Calculated properties

We ran rMS-RPBEl on La2FeGaC (P4/mmm) and found that its total magnetic moment per atom is 0.15 Bohr magnetons per atom.
When a (110) film of Ru2CoCuAl4 (about 8 Å thick, with Ir for the outermost Al) is calculated with GGA-PBEsol, the mean distance to the closest neighbouring atom is 2.474 Å, the distance between the outermost atomic planes is 6.969 Å and the minimum distance d_min from a substitution site to any atom in the rest of the slab is 2.412 Å.
We ran vdW-DF3-opt1 on VMo7 (P4/mmm) and found that its D(E) averaged from about 0.4 eV below to about 0.4 eV above E_F is 0.587 states/eV per atom.
We ran r2SCAN+SOC on a neutral Hf-on-Ru antisite in HfRu3C (Pm-3m) (40-atom cell, from the pure elements) and found that its defect formation enthalpy ΔH_f is 1.14 eV.
When a neutral F monovacancy (site 2 of 3) in CuGeF6 (P-1) (32-site supercell, all Δμ = 0 relative to the elemental phases) is calculated with GGA-PBEsol, the defect formation enthalpy ΔH_f is 2.85 eV.
When SnGe2 (Cmcm) is calculated with MS-B86bl, the D(E) averaged from about 0.4 eV below to about 0.4 eV above E_F is 0.187 states/eV per atom.
When ZrTiPd2Si4 (Pm) is calculated with GGA-PBEsol, the E_form is -0.59 eV/atom.
When the (001) surface of MgFe4Sn6 (I-42m) (9.5 Å film) is calculated with HISS, the total magnetic moment per atom is 1.03 Bohr magnetons per atom.
We ran HSE12s on the (100) surface of FeIr2 (C2/m) (9.3 Å film) (remark: not the ground state) and found that its total magnetic moment per atom is 1.56 Bohr magnetons per atom.
We ran HSEsol on the (001) surface of Hf2CrN3 (I4/mmm) (19.7 Å film) and found that its highest spin magnetic moment among all atomic sites is 3.037 Bohr magnetons.
When HfTaAu (P4/nmm) is calculated with r²SCAN, the computed VBM–CBM gap is 0.00 eV.
We ran PBEsol+DMFT on Heusler TiCo2Al (Fm-3m) and found that its largest lasting magnetic moment of any d shell in the paramagnetic regime is 0.357 Bohr magnetons and its maximum equal-time d-shell moment is 1.582 Bohr magnetons.
We ran r²SCAN on Pb substituting for In in TiAuIn2 (P4/mmm) (1 in 16) and found that its D(E) averaged from about 0.4 eV below to about 0.4 eV above E_F is 0.512 states/eV per atom.
As measured, CoS2 (Pa-3) has a band gap of 0 eV (a metal, no gap). When cattierite (cobalt disulfide) is calculated with HSE06, the computed VBM–CBM gap is 0.00 eV.
When a Be dopant on a Bi site (3-fold site) in laitakarite (Bi4Se3) (1 out of 16) is calculated with PET-OMat-S+D3(BJ) (machine-learned potential), the ΔE_sub is 2.08 eV.
When an Y dopant on a La site (14-fold site) in La3Ir2 (R-3) (1 out of 18) is calculated with HSE06, the D(E) averaged from about 0.4 eV below to about 0.4 eV above E_F is 0.639 states/eV per atom.
We ran GAM on the (001) surface of BaTiO3 (C2/m) (6.0 Å film) (remark: doubtful: it includes the strain energy of another functional's geometry) and found that its specific surface energy is 0.72 J/m².
We ran r²SCAN on a Zn dopant on a Na site in Na2CS3 (sodium thiocarbonate) (C2/c) (1 out of 12) and found that its ΔE_sub is 2.00 eV.
In the lab, MnPd (Pm-3m) shows a = 3.15 Å (diffraction). When B2 MnPd (Pm-3m) is calculated with r²SCAN (remark: not the ground state), the cell parameter a is 3.110 Å.
We ran GGA-PBEsol on Rh7In (Fm-3m) and found that its D(E) averaged from about 0.4 eV below to about 0.4 eV above E_F is 1.078 states/eV per atom.
We ran r2SCAN+SOC on HfAgAu3 (Amm2) (remark: doubtful: it includes the strain energy of another functional's geometry) and found that its E_form is -0.30 eV/atom.
We ran r2SCAN+D3(BJ) on a Ge dopant on a C site in CuC2N3 (copper(I) dicyanamide) (Cmcm) (1 out of 12) (remark: doubtful) and found that its computed width of the largest electronic gap close to E_F is 1.671 eV.
We ran GGA-PBEsol on a neutral P vacancy (next to 2 Al and 2 In) in InAl4P2As3 (Cm) (30-atom cell, from the pure elements) and found that its defect formation enthalpy ΔH_f is 3.14 eV.
We ran r2SCAN+rVV10 on TaMn4Al3(110) (P4/mmm) (film 4.2 angstroms in thickness) (remark: doubtful) and found that its D(E) averaged from about 0.2 eV below to about 0.2 eV above E_F is 0.533 states/eV per atom and its degree of spin polarisation around E_F is -45.99 %.
We ran rev-vdW-DF2+SOC on a sheet of 2H-VSe2 (P63/mmc) (1 layer) and found that its ionization energy is 5.75 eV.
We ran TASK on SrTeF6(100) (C2/m) (film 13.4 angstroms in thickness) and found that its ionization energy is 6.99 eV.
We ran optPBE-vdW on neutral H at an interstitial site in Ti4MoSi3 (Cmmm) (32 atoms per supercell) and found that its D(E) averaged from about 0.4 eV below to about 0.4 eV above E_F is 0.764 states/eV per atom.
We ran GGA-PBEsol on HfZrNb2Sn2 (I4mm) and found that its D(E) averaged from about 0.2 eV below to about 0.2 eV above E_F is 0.545 states/eV per atom, its G_H is 42.56 GPa, its Hill Young's modulus E_H is 115.7 GPa, its single-crystal elastic constant C11 is 158.3 GPa, its single-crystal elastic constant C12 is 140.4 GPa and its single-crystal elastic constant C13 is 98.58 GPa.
Experimentally, undoped ZnTe (F-43m) has a band gap of 2.26 eV (298 K). We ran HSE06 on a Sn dopant on a Te site in ZnTe (zinc telluride) (P6422) (1 out of 12) and found that its computed width of the largest electronic gap close to E_F is 0.802 eV and its computed HOMO-LUMO energy gap ΔE_HL is 0.000 eV.
When Hg substituting for Cu in stannite Cu2CdSiTe4 (I-42m) (1 in 8) is calculated with r²SCAN, the cell parameter a is 6.218 Å, the unit cell dimension c is 11.95 Å, the doped-site bond distance d_avg, averaged over the 4 nearest neighbours is 2.826 Å and the relative change in volume per atom is 3.082 %.
We ran r2SCAN+SOC on TiIr5 (Cmmm) and found that its cell volume per atom is 14.3 A^3/atom.
When a two-dimensional crystal of Hf2ZrS4Te2 (C2/m) (2-layer stack) is calculated with HSE06+D3, the ionization energy is 5.39 eV.